Simulation summary

According to PET-OMat-S (machine-learned potential), Ru2IrNi in P-6m2 has an elastic stiffness coefficient c$_{44}$ of 102.9 GPa, a Poisson's ratio (Voigt–Reuss–Hill average) of 0.298, a speed of sound (longitudinal, polycrystalline) of 5.640 km s⁻¹, a transverse acoustic velocity v$_T$ in polycrystalline form of 3.024 km s⁻¹ and a Debye temperature from elastic wave velocities of 423.4 K. According to PBEsol, Bi$_2$FeAlO$_6$ in P4/mmm, no. 123 (pressure: 1.5 GPa) (remark: doubtful) has a magnetic moment of 0.23 μB/atom. At the r²SCAN level, Pd in Cmcm, no. 63 shows an average volume per atom of 15.7 A^3/atom. Experimentally, Pd (Fm-3m) has a volume of 14.71 Å³/atom (diffraction). At the PBE level, a 2D slab of Ga$_2$SeS shows a conduction-band effective mass of 0.19 m0. According to PBEsol, CdZnSeTe in P3m1 (-0.5% biaxial strain in the (0001) plane) has an a-axis lattice constant of 4.243 Å, a c of 7.157 Å, a crystal density of 5.721 g cm⁻³, an average distance from each atom to its closest neighbor of 2.582 Å, a shortest center-to-vertex distance in the Te coordination polyhedron of 2.625 Å and a first-shell Te bond distance (max.) of 2.742 Å. According to r2SCAN+D3(BJ), CsInSe3 in P21/c has a conduction-band effective mass of 0.50 m0. At the WC level, Cs$_2$CdHgF$_6$ in Fm-3m, no. 225 shows a calculated VBM–CBM gap of 1.65 eV. At the PBEsol level, ReSb$_4$ in P-1, no. 2 (-1% (100) biaxial strain) shows a DOS near E$_F$ (about ±0.2 eV) of 0.362 states/eV per atom, a strain energy per atom of 2.571 meV/atom and an average in-plane stress (tensile positive) of -1.583 GPa. At the WC level, α-cristobalite SiO2 in P41212 (remark: doubtful: it includes the strain energy of another functional's geometry) shows a relative total energy (Cc phase taken as zero) of -0.70 meV/atom. At the MACE-MPA-0 (machine-learned potential) level, LuYAl2O6 in P4/mmm shows a heat of formation of -3.32 eV per atom. At the GFN1-xTB (tight binding) level, Sn4Ge7Si in P3m1 (+1.6% biaxial strain in the (0001) plane) shows a strain energy per atom of 4.329 meV/atom and an average in-plane stress (tensile positive) of 1.584 GPa. According to PBE+U, K$_3$VB$_2$O$_6$ in Pnnm, no. 58 has a largest single-site spin moment (m$_{max}$) of 1.890 Bohr magnetons. According to PET-OMat-S (machine-learned potential), GeSi3 in R3m (+2% biaxial strain in the (0001) plane, other dimensions held) (remark: without LO-TO splitting) has a highest Γ-point phonon frequency of 463 1/cm. In the lab, Si0.75Ge0.25 (diamond-type random alloy, Fd-3m) shows a highest zone-centre phonon of 502 cm⁻¹ (film, 300 K, Raman scattering). At the PBE level, Mg$_4$As$_2$O$_9$ in P-3c1, no. 165 (P-3c1 ordering, 67% unlike pairs) shows a heat of formation of -1.97 eV per atom. According to PBE, ZnGeN$_2$ in R3m, no. 160 has an average volume per atom of 11.9 A^3/atom. Experimentally, ZnGeN2 (Pna21) has a volume of 11.40 Å³/atom (diffraction). According to PET-MAD-S 1.6 (machine-learned potential), In$_3$Ga$_3$Al$_2$N$_8$ in Cm, no. 8 (-3% (100) biaxial strain) has a strain energy per atom of 26.82 meV/atom and an average in-plane stress (tensile positive) of -11.93 GPa.